Computed values

When cubic TaBaO3 (No. 221) is calculated with PBEsol, the bulk modulus is 197 GPa. We ran CHGNet 0.3.0 (machine-learned potential) on monoclinic In2O3 (No. 12) and found that its volume is 13.8 Å³ per atom. In the lab, In2O3 (R-3c) shows a volume of 12.61 Å³/atom (diffraction).